DFT results

Calculations on CuRa2PoO6 (Fm-3m, No. 225) with r2SCAN yield a unit-cell parameter a of 8.377 Å. Calculations on a neutral vacant Ag site (site 1 of 2) in MnAg2MgO4 (P2/m, No. 10) (32-atom cell) with PBEsol yield a net magnetic moment of the simulation cell (spin only) of 11 μB and a largest atomic spin magnetic moment of 2.728 μB. Calculations on a neutral Co antisite on the Si site in Al3CoY3Si2 (P31m, No. 157) (27-atom cell, from the pure elements) with MACE-MPA-0 (machine-learned potential) yield a formation energy of 1.3 eV. With HSE06, we obtain for Be2Sn2PAs3 (C2) a formation energy per atom of -0.3 eV per atom. With PBEsol, we obtain for Ag substituting for Pd (4-fold site) in LaPd2Al2 (P4/nmm) (1 in 16) an energy of substitution of 1.2 eV. With LDA, we obtain for a nanosheet of Ge18S18AsSe17 a D(E) averaged from about 0.4 eV below to about 0.4 eV above EF of 0.239 states/eV per atom. Calculations on a (100)-cut slab of Ni2CoTa (about 7 Å thick, with Fe for the outermost Co) with r2SCAN (remark: doubtful) yield an E_vac − EF of 4.6 eV. Calculations on Sn2PbRb2Se4 (C2/m, No. 12) with HSE06 yield a mean bond length at the Sn site for 3-fold coordination of 2.733 Å. With vdW-DF3-opt2, we obtain for ZnIr4La2Ge3 (P-4m2, No. 115) a D(E) averaged from about 0.4 eV below to about 0.4 eV above EF of 0.543 states/eV per atom. With r2SCAN, we obtain for L12 Mn3Sb (Pm-3m, No. 221) a unit-cell parameter a of 4.063 Å, a density ρ of 7.096 g/cm3, an average nearest-neighbor distance of 2.873 Å and a minimum atomic pair distance r_min of 2.873 Å. Measurements on Mn3Sb (Pm-3m) find a = 4.002 Å (diffraction). Calculations on a neutral In antisite on the Pd site (next to 6 Au, 2 In and 4 Pd) in InAu5Pd6 (Immm, No. 71) (36-atom cell) with PBEsol yield a D(E) averaged from about 0.4 eV below to about 0.4 eV above EF of 0.405 states/eV per atom. Calculations on a Co atom occupying a Si lattice site in chalcopyrite magnesium silicon arsenide (I-42d, No. 122) (1 in 10) with r2SCAN+rVV10 yield a net magnetic moment of the simulation cell (spin only) of 3 μB and a largest atomic spin magnetic moment of 2.040 μB. With r2SCAN, we obtain for the Mo2Ta5(1 0 1) surface (I4/mmm, No. 139) (9.6 Å film) a surface energy per unit area of 3.0 J m-2. Calculations on the (100) surface of NaLi2CrO4 (I-42m) (7.5 Å film) with r2SCAN yield an average nearest-neighbor distance of 1.828 Å, a z_max − z_min of the slab's atomic positions of 6.890 Å and a minimum atomic pair distance r_min of 1.652 Å. Calculations on the (0001) surface of hexagonal LaBr3 (P63/m) (6.7 Å film) with r2SCAN yield an ionisation energy of 6.8 eV. With vdW-DF-cx, we obtain for the Sr5N2Se2(1 1 0) surface (C2/m, No. 12) (9.2 Å film) an ionisation energy of 3.1 eV. With r2SCAN, we obtain for a neutral vacant Al site (5-fold site) in Al3Zn4AuLa2 (P-4m2, No. 115) (30-atom cell, from the pure elements) a formation energy of 1.6 eV. Calculations on LiNb3O8 (P21/m) with HSE06 yield a theoretical width of the largest electronic gap close to EF of 4.147 eV and a theoretical electronic gap between occupied and empty levels of 4.147 eV. In the lab, LiNb3O8 (P21/c) shows a band gap of 3.76 eV (powder, diffuse reflectance). Calculations on the AuRuLa4(1 0 0) surface (C2/c, No. 15) (8.3 Å film) with PET-OMAD-S (machine-learned potential) yield a surface energy per unit area of 0.7 J m-2. Calculations on In5NiCo4 (P4/mmm, No. 123) with r2SCAN (remark: doubtful) yield a V/N of 15 A^3/atom. With PET-OMat-S (machine-learned potential), we obtain for AuSrP (Immm, No. 71) (remark: without LO-TO splitting) a highest-frequency Γ mode without LO–TO splitting of 346 cm⁻¹. Calculations on AlAuV4C2 (P-6m2, No. 187) with PET-MAD-S 1.6 (machine-learned potential) yield an elastic stiffness c44 of 110.1 GPa, a ν_VRH of 0.243, a longitudinal sound velocity vl (polycrystalline) of 6.283 km s⁻¹, a polycrystalline shear wave velocity of 3.658 km s⁻¹ and a Debye temperature derived from elastic moduli of 526.8 K. With rVV10, we obtain for an In atom occupying an Au lattice site in AuPd3Ca2Si4 (P-4m2, No. 115) (1 in 4) (remark: doubtful: it includes the strain energy of another functional's geometry) an energy of substitution of 0.9 eV. Calculations on the CdNa2GeO4(1 0 0) surface (I-4, No. 82) (7.7 Å film) with HSE06 yield a theoretical minimum direct band gap of 3.203 eV.